Simulation summary

formula & space group & case & experiment & method & remark & result \\
\hline
InSbTe3 & - & atomically thin sheet & - & PBE+D3(BJ) & doubtful & conduction band minimum below the vacuum level 4.9 eV \\
Mn2CoNiSb2 & R3m & under 3 GPa pressure & - & PW91 & - & magnetic moment 1.2 μ_B/atom \\
ZrTiH4 & C2/m & -1% biaxial strain in the (001) plane & - & DFT (PBEsol) & - & atomic volume 8 Å3/atom \\
rock-salt YTe & Fm-3m & - & volume 28.57 Å³/atom (diffraction) & DFT (PBE) & - & atomic volume 29 Å3/atom \\
Ca2MoFeSi2 & P-4m2 & under 1.5 GPa pressure & - & DFT (PBE) & - & computed energy gap 0.0 eV \\
monoclinic hafnium(IV) oxide & - & -3% biaxial strain parallel to (010) & - & DFT (PBE) & - & longest O–X distance (X = first-shell neighbor) 2.239 angstrom; out-of-plane strain normal to (010) 2.264 % \\
Al (aluminium) & Fm-3m & - & volume 16.60 Å³/atom (diffraction) & DFT (PBEsol) & doubtful & atomic volume 16 Å3/atom \\
ZrSiO & P4/nmm & - & - & PW91 & doubtful: it includes the strain energy of another functional's geometry & ΔEf -1.8 eV atom⁻¹ \\
Zr2V3W4Mo & Cmm2 & ε_[010] = +3%, uniaxial & - & r2SCAN meta-GGA & - & a-axis lattice constant 3.124 angstrom; lattice parameter b 4.738 angstrom; lattice parameter c 21.99 angstrom; theoretical density 11.90 g cm⁻³; mean nearest-neighbor separation 2.610 angstrom; shortest bond length from V to its first coordination sphere 2.518 angstrom \\
rutile TiO2 & P42/mnm & -1.6% uniaxial strain along [001] & unstrained TiO2 (anatase, I41/amd): electron mass 1 m_e (approximate) & DFT (PBE) & doubtful & electron band mass 0.84 m₀ \\
Ge2SbBiTe5 & P3m1 & - & - & rev-vdW-DF2 & - & atomic volume 31 Å3/atom \\
ordered Sn0.5Si0.5C & R3m & - & - & HSE06@PBE & - & computed minimum direct band gap 3.090 eV \\
ordered Mg0.2Zn0.8S & R3m & - & - & SevenNet-l3i5 (machine-learned potential) & - & single-crystal elastic constant C44 22.41 GPa \\
RuNi3GeSi3 & Pm & - & - & MACE-MPA-0 (machine-learned potential) & - & compression modulus 164 GPa \\
ordered InP0.5As0.5 & P-4m2 & +0.5% biaxial strain parallel to (001) & - & GW (G0W0 from PBE) & - & computed minimum direct band gap 0.561 eV \\
InAlGa2N3P & Pm & -3% biaxial strain parallel to (001) & - & r2SCAN meta-GGA & - & computed energy gap 0.0 eV \\